{"compound": "FeTe", "space_group": "Fm-3m", "method": "LDA", "remark": "not the ground state", "magnetic moment per atom [μB per atom]": 1.41}
{"compound": "WTaCN", "space_group": "No. 160", "system": "+1.5% uniaxial strain along [0001]", "method": "PBEsol", "average strain perpendicular to the loading direction [%]": -0.431}
{"compound": "Mn3BN3", "space_group": "P4/mmm", "method": "r²SCAN", "electronic DOS in a window of about ±0.2 eV centered on the Fermi energy [states/eV per atom]": 0.436, "spin polarisation near the Fermi level [%]": 26.01, "max. atomic spin moment ms [μ_B]": 3.176}
{"compound": "tetragonal perovskite RuSrO3", "space_group": "No. 140", "system": "-1.2% uniaxial strain along [100]", "method": "AM05", "calculated VBM–CBM gap [eV]": 0.00, "observed": "unstrained RuSrO3 (Pnma): band gap = 0 eV (a metal, no gap)"}
{"compound": "Co2PCl", "space_group": "No. 160", "system": "at 4 GPa", "method": "LDA", "electronic DOS in a window of about ±0.2 eV centered on the Fermi energy [states/eV per atom]": 0.566, "mean magnitude of the group velocity on the Fermi surface [10⁵ m/s]": 2.709, "spin polarisation near the Fermi level [%]": -37.59, "max. atomic spin moment ms [μ_B]": 1.164}
{"compound": "CuAu-ordered GaAlN2", "space_group": "P-4m2", "method": "PBEsol", "volume per atom [Å^3/atom]": 10.9}
{"compound": "MgZr11Si8 (magnesium zirconium silicide)", "space_group": "No. 83", "method": "PET-OMat-S (machine-learned potential)", "formation energy per atom [eV/atom]": -0.84}
{"compound": "Mg2Pb", "space_group": "Fm-3m", "system": "at 4 GPa", "method": "r²SCAN", "length of lattice vector a [Å]": 6.643, "mass per unit volume [g/cc]": 5.796, "mean distance to the closest neighbouring atom [Å]": 2.876, "shortest Pb nearest-neighbour distance [Å]": 2.876, "distance from lead to the furthest atom in its first coordination sphere [Å]": 2.876, "relative change in volume ΔV/V0 [%]": -7.614, "observed": "Mg2Pb (antifluorite, Fm-3m) at ambient pressure: density = 5.1 g/cm³; Mg2Pb (fluorite type (C1), Fm-3m) at ambient pressure: a = 6.82 Å"}
{"compound": "ZnCd2S2Se", "space_group": "No. 156", "method": "PET-OMAD-S (machine-learned potential)", "formation energy per atom [eV/atom]": -0.63}
{"compound": "Ag2Se (silver selenide)", "space_group": "No. 224", "method": "PBEsol", "calculated lowest direct band-gap energy E_dir [eV]": 1.237, "observed": "Ag2Se (P212121): band gap = 0.2 eV (polycrystal)"}
{"compound": "TlNbS3", "space_group": "Pnma", "method": "r²SCAN", "volume per atom [Å^3/atom]": 23.6}
{"compound": "Ca2SrSnF8 (calcium strontium tin fluoride)", "space_group": "No. 99", "method": "PET-MAD-S 1.6+D3(BJ) (machine-learned potential)", "formation energy per atom [eV/atom]": -3.59}